Simulation summary

## HfTiZr2O2 (Pm), Pm order with 46% unlike pairs
DFT-r2SCAN results
atomic volume: 14.9 Å³/atom

## Al4ZrGeS10 (#38), biaxially strained by -1% in the (100) plane
DFT-PBEsol results
atomic volume: 20.2 Å³/atom

## InAl3P3Sb (#25), under uniaxial strain of +2% in the [001] direction
DFT-PBEsol results
atomic volume: 23.8 Å³/atom

## n = 2 Ruddlesden–Popper Sr3Ti2O7
rigid-ion Morse (force field) results
atomic volume: 13.1 Å³/atom
measured: volume = 12.92 Å³/atom (diffraction)